Calculations on TiWS₂Se₂ (P6̄m2) with MACE-MPA-0 (machine-learned potential) (remark: doubtful: it includes the strain energy of another functional's geometry) yield a ΔHf of -0.82 eV atom⁻¹.

Calculations on SnPbCs₂I₆ (P4/m) with PET-OMat-S (machine-learned potential) yield a ΔHf of -1.12 eV atom⁻¹.

With DFT-PBE, we obtain for CaZnF4 (I41/a) a ΔHf of -3.11 eV atom⁻¹.

Calculations on beta-molybdenum ditelluride with r2SCAN+rVV10 (remark: doubtful: it includes the strain energy of another functional's geometry) yield a ΔHf of -0.28 eV atom⁻¹. Experimentally, MoTe2 (P21/m) has a formation enthalpy of -84 kJ/mol (powder, 298.15 K, quoted from O'Hare and Hope).